crystal  space group  theory  result  experiment
Y3Cu4In7  C2/m  r²SCAN  per-atom electron population of the occupied In(5p) states 2.4; E_F-referenced center of mass of the occupied In 5p partial DOS -2.96 eV  -
CoGa  C2/m  r²SCAN  volume 11.9 Å³ per atom  CoGa (Pm-3m): volume 11.92 Å³/atom (diffraction)
PtH14C10O4  P-1  r2SCAN+rVV10  per-atom electron population of the occupied O(2p) states 4.6; barycentre of the filled part of the O 2p band referenced to the valence band edge E_v -5.23 eV  -
Ba6IrTe2I3  C2/m  r2SCAN+rVV10  mean atoms-in-molecules (AIM) charge on Ba 1.27 e; mean atoms-in-molecules (AIM) charge on Ir -2.26 e; mean atoms-in-molecules (AIM) charge on Te -1.42 e; mean atoms-in-molecules (AIM) charge on I -0.85 e  -
SrPtZn2Ga  Imm2  r²SCAN  optical dielectric constant (real part, 633 nm) -9.8; imaginary permittivity ε″ at 633 nm 12  -
Sc2InN  P63/mmc  r²SCAN  mean atoms-in-molecules (AIM) charge on Sc 1.59 e; mean atoms-in-molecules (AIM) charge on In -1.15 e; mean atoms-in-molecules (AIM) charge on N -2.03 e  -
Ag2AuInBr6  R3  r2SCAN+rVV10 shifted to the HSE06 gap  n(E ⊥ c) at 589 nm 2.36; index of refraction for c-polarized light (589 nm) 2.18  -
K3InSi2O7  P63/mmc  r2SCAN + spin-orbit coupling  E_g (r2SCAN+SOC) 3.91 eV  -